First-principles data

Compound & Space group & Case & Functional & Remark & Result & experiment \\
\hline
MnPd & P4/mmm, #123 & - & GGA-PBEsol & not the ground state & magnetic moment per atom 2.20 μB per atom & - \\
GeSnTe$_2$ & P4/mmm, #123 & - & GGA-PBEsol & - & formation enthalpy -0.16 eV/atom & - \\
Be$_5$CdO$_6$ & Cm, #8 & - & MACE-MPA-0 (machine-learned potential) & without LO-TO splitting & ω$_{max}$(Γ) 945 cm⁻¹ & - \\
AlIn$_3$O$_6$ & R32, #155 & - & SevenNet-l3i5 (machine-learned potential) & - & atomic volume 12.0 Å³ per atom & - \\
Ge$_4$Si$_3$Sn & Cm, #8 & Cm configuration, 46% heteroatomic pairs & GGA-PBE & - & formation enthalpy 0.08 eV/atom & - \\
h-magnesium oxide & - & - & MACE-MPA-0 (machine-learned potential) & - & atomic volume 11.2 Å³ per atom & MgO (Fm-3m): volume = 9.34 Å³/atom (diffraction) \\
AlCu & R-3m, #166 & - & WC & - & atomic volume 13.4 Å³ per atom & AlCu (C2/m): volume = 14.03 Å³/atom (diffraction) \\
AuO$_2$Sb & P4mm, #99 & - & GGA-PBE & doubtful & formation enthalpy -0.34 eV/atom & - \\
MgO$_2$Zn & R3m, #160 & - & HSE06@PBE & - & calculated E$_g$ 3.34 eV & MgO2Zn (alloy, P63mc): band gap = 4.5 eV (film) \\
Pd & Fm-3m & - & GGA-PBE & - & B$_0$ 171 GPa & bulk modulus = 180.8 GPa (fcc) \\
C$_2$Ge$_2$Si$_3$Sn & P3m1, #156 & - & GGA-PBE & - & average DOS within approximately ±0.2 eV of the Fermi level 0.220 states/eV per atom & - \\
Ba2PbAs2 & Cmc21 & - & MACE-MPA-0 (machine-learned potential) & - & lowest zone-centre optic mode frequency (negative when imaginary) 37.22 cm⁻¹ & - \\
BiGe$_2$S$_5$Sb & P3m1, #156 & - & GGA-PBE & - & conduction-band effective mass 0.24 m₀ & - \\
NbO$_8$Ti$_3$ & Pmm2, #25 & +4.5% equibiaxial strain in (100) & LAK & - & average DOS within approximately ±0.4 eV of the Fermi level 0.531 states/eV per atom & - \\
AuPdSn$_8$ & C222, #21 & +2% equibiaxial strain in (001) & MACE-MPA-0 (machine-learned potential) & - & atomic volume 25.9 Å³ per atom & - \\
Ge$_5$Si$_4$Sn & I-4m2, #119 & - & PET-OMAD-S (machine-learned potential) & - & lowest zone-centre optic mode frequency (negative when imaginary) 46.22 cm⁻¹ & - \\
RbGaF4 & I-4m2 & on the lattice of CsGaF4 & LDA & - & average nearest-neighbor distance 1.967 Å; average nearest-neighbor distance at the 8-coordinate Rb site 2.913 Å & - \\
Mg$_2$SSe & P4/mmm, #123 & -1.5% [110] uniaxial strain & GGA-PBEsol & - & atomic volume 18.6 Å³ per atom & - \\
PdAgSn8 & C222 & - & GGA-PBE & - & lowest zone-centre optic mode frequency (negative when imaginary) 30.30 cm⁻¹ & - \\
Mo$_3$S$_3$Se$_5$W & P3m1, #156 & -1.5% equibiaxial strain in (0001) & PBE+D3(BJ) & - & hole effective mass (harmonic mean over directions) 1.261 m₀; strain energy 6.742 meV per atom; mean in-plane stress σ$_∥$ (positive = tensile) -3.845 GPa & - \\
SnGeSi4N8 & Pm & +2.4% biaxial strain in the (001) plane, other dimensions held & GGA-PBE & - & average nearest-neighbor distance 1.792 Å; minimum first-shell distance around Sn 1.973 Å; longest Sn–neighbour distance in the first coordination sphere 2.059 Å & - \\
Al$_2$As$_3$Ga$_2$P & P-4m2, #115 & - & PET-OMAD-S (machine-learned potential) & - & atomic volume 22.2 Å³ per atom & - \\
SnGe3Se3Te & Pm & -0.75% uniaxial strain along [010] & rev-vdW-DF2 & - & cell length a 4.487 Å; lattice parameter b 4.010 Å; c 11.42 Å; density 5.668 g/cm^3; average nearest-neighbor distance 2.635 Å; minimum first-shell distance around Te 2.770 Å & - \\
GeMgO$_6$SiZn & R3, #146 & -3% equibiaxial strain in (0001) & GGA-PBE & - & atomic volume 9.3 Å³ per atom & - \\
SSe$_7$W$_4$ & P3m1, #156 & +3.6% [1-100] uniaxial strain & PBE+D3(BJ) & - & cell length a 3.348 Å; c 25.27 Å; density 9.129 g/cm^3; average nearest-neighbor distance 2.516 Å; minimum first-shell distance around Se 2.533 Å; longest Se–neighbour distance in the first coordination sphere 2.569 Å & - \\
rock salt sodium bromide & - & -2.4% equibiaxial strain in (001) & CHGNet 0.3.0 (machine-learned potential) & - & strain energy 3.885 meV per atom; mean in-plane stress σ$_∥$ (positive = tensile) -1.013 GPa & - \\
Al$_4$CoNi$_3$ & Im-3m, #229 & -1% equibiaxial strain in (001) & MEAM (force field) & - & atomic volume 11.9 Å³ per atom & - \\
CoFePd & P3m1, #156 & - & AM05 & - & magnetic moment per atom 1.56 μB per atom & - \\
GePd$_2$ & P6$_3$/mmc, #194 & at 3 gigapascals & r²SCAN & - & average DOS within approximately ±0.2 eV of the Fermi level 0.482 states/eV per atom & - \\
LuAlO3 & R3m & -1% biaxial strain in the (0001) plane & GGA-PBE & - & cell length a 3.349 Å; c 17.87 Å; density 7.172 g/cm^3; average nearest-neighbor distance 1.949 Å; minimum first-shell distance around O 1.865 Å; longest O–neighbour distance in the first coordination sphere 1.936 Å & unstrained LuAlO3 (perovskite, Pnma): density = 8.3 g/cm³ (single crystal, Ce-activated) \\
NbO$_8$Sc$_2$Ta & I-4, #82 & biaxially strained by -3% in the (001) plane, cell otherwise fixed & r²SCAN & - & conduction-band effective mass 2.99 m₀ & - \\
CuGaCr4S8 & F-43m & +1% uniaxial strain along [111] & MACE-MPA-0 (machine-learned potential) & - & atomic volume 17.9 Å³ per atom & - \\